Calculated properties

Formula  Space group  Case  measured  Functional  Remark  Result
Ga$_8$BiSe$_7$  No. 12  near configuration  -  r2SCAN+D3(BJ)-ATM  doubtful  defect–defect interaction energy (negative if attractive) -0.533 eV
(100) LaCo$_2$P$_2$ surface  No. 129  4.0 Å thick film  -  SOGGA  doubtful: it includes the strain energy of another functional's geometry  γ$_{surf}$ 1.56 J/m2
Nb3CrFe8  Cm  Au substituting for Fe (site 1 of 4), 1 in 24  -  HSE06 hybrid DFT  doubtful: the cell isn't fully relaxed  N(E) within ~0.4 eV of E$_F$ 0.529 states/eV per atom; spin polarisation of the electronic states near the Fermi level -11.84 %; total magnetic moment per cell 12.79 μ_B; maximum atom-resolved spin moment 3.839 μ_B
Y$_2$Se$_2$Te  No. 71  P replacing Te, site fraction 1/7  -  SevenNet-0+D3(BJ) (machine-learned potential)  -  substitution energy E$_{sub}$ 0.83 eV
NiCu$_5$Al$_4$  No. 156  In replacing Al (site 2 of 4), with 8.33% indium  -  HSE06 hybrid DFT  doubtful  total magnetic moment per cell 3.611 μ_B
BaIr$_2$BAs  No. 107  P replacing As, site fraction 1/5  -  r2SCAN meta-GGA  -  N(E) within ~0.4 eV of E$_F$ 0.299 states/eV per atom
(010) La$_3$NPBi surface  No. 11  8.6 Å thick film  -  optPBE-vdW  -  conduction band minimum below the vacuum level 2.75 eV
Pb$_6$S$_2$Se$_3$Te  No. 156  Sb replacing Se (site 1 of 3), site fraction 1/12  -  SCAN+rVV10  -  calculated max. energy gap near E$_F$ 0.436 eV; calculated gap between the highest occupied and lowest unoccupied levels 0.000 eV
PdAuBi$_6$  No. 148  neutral Bi-on-Au antisite, 32-site supercell, all Δμ = 0 relative to the elemental phases  -  r2SCAN meta-GGA  doubtful  formation energy E$_f$ 0.73 eV
Ni$_6$InSb  No. 123  neutral Sb-on-Ni antisite (next to 8 Ni and 4 Sb), 32-site supercell, all Δμ = 0 relative to the elemental phases  -  r2SCAN meta-GGA  -  formation energy E$_f$ 2.93 eV
CsSn$_2$Br$_5$  No. 69  -  CsSn2Br5 (I4/mcm): optical gap 3.3 eV (powder, diffuse reflectance)  HSE06 hybrid DFT  -  calculated max. energy gap near E$_F$ 3.183 eV; calculated gap between the highest occupied and lowest unoccupied levels 3.183 eV
Mg2CdHgTe4  I-4  neutral Te interstitial, 32-atom cell  -  WC  -  calculated max. energy gap near E$_F$ 0.536 eV; calculated gap between the highest occupied and lowest unoccupied levels 0.536 eV